Calculated properties

DFT-PBEsol predicts that the (111) In2NSc6 surface [Fm-3m, no. 225] (5.1 Å thick film) has a surface energy per unit area of 1.37 J/m^2.
DFT (LDA) predicts that a two-dimensional crystal of Hf3S8Te2Zr2 has a valence band maximum below the vacuum level of 5.37 eV.
DFT-HSE06 gives a neutral O vacancy (site 2 of 3) in IrO5V [C2/c, no. 15] (28-atom simulation cell) an electronic DOS in a window of about ±0.4 eV centered on the Fermi energy of 0.158 states/eV per atom.
DFT-PBEsol predicts that CCoMgNi2 [P4/mmm, no. 123] has a cell length a of 3.791 Å and a cell parameter along the c axis of 3.682 Å.
DFT-HSE06 gives F on the O site in SOD-OZn (1 of 12 replaced) a calculated width of the largest electronic gap close to EF of 2.278 eV and a calculated HOMO-LUMO gap of 0.000 eV. Experiment gives undoped OZn (P63mc) a band gap of 3.24 eV (powder, diffuse reflectance).
DFT-PBEsol gives Y on the Zr site (site 1 of 2) in Co5HfZr4 [P4/mmm, no. 123] (1 of 16 replaced) a cell length a of 3.150 Å, a cell parameter along the c axis of 15.68 Å, a ⟨dNN⟩ (dopant site, 8-fold coordination) of 2.822 Å and a relative change in mean atomic volume of 0.768 %.
DFT (LDA) gives the (110) surface of TiV2Ru [F-43m] (6.4 Å film) (remark: doubtful: it includes the strain energy of another functional's geometry) a surface energy per unit area of 3.04 J/m^2.
DFT-PBEsol predicts that K substituting for Mo in alpha-MoB2 [P6/mmm] (1 in 8) has an electronic DOS in a window of about ±0.4 eV centered on the Fermi energy of 0.428 states/eV per atom.
mBEEF predicts that the (10-11) surface of Cr8Ru5 [R-3m] (3.9 Å film) has an E_vac − EF of 4.45 eV.
DFT-r2SCAN gives a neutral C interstitial in HfWRuC [P-6m2] (32-atom cell) an electronic DOS in a window of about ±0.4 eV centered on the Fermi energy of 0.492 states/eV per atom.
TASK gives a two-dimensional crystal of InSb5Se4Te5 [Cm, no. 8] (thickness of 2 layers) (remark: doubtful) an E_vac − E_CBM of 3.98 eV.
PET-MAD-S 1.6 (machine-learned potential) gives Ag2TlAsS4 [I222] (remark: without LO-TO splitting) an ω_max(Γ) of 383 1/cm.
DFT-HSE06 predicts that the (010) La6PS5 surface [C2/m, no. 12] (6.2 Å thick film) has an E_vac − EF of 2.08 eV.
DFT-r2SCAN predicts that Zn on the Ga site (site 4 of 4) in Ga2S3 [Cm, no. 8] (1 of 12 replaced) has a calculated HOMO-LUMO gap of 0.000 eV.
DFT-HSE06 predicts that the (100) BiBrMnS2 surface [C2/m, no. 12] (12.5 Å thick film) (remark: not the ground state) has a mean nearest-neighbour distance of 2.553 Å, a geometric slab thickness excluding atomic radii of 11.12 Å and a minimum nearest-neighbour distance of 2.465 Å.
DFT-r2SCAN gives Sc on the Ti site in Ge3Nb3Ti2 [P63/mcm, no. 193] (1 of 8 replaced) (remark: doubtful: the cells may differ in a second way, such as a distortion that only some of them made, so their differences needn't come from the stated change) an electronic DOS in a window of about ±0.4 eV centered on the Fermi energy of 0.751 states/eV per atom.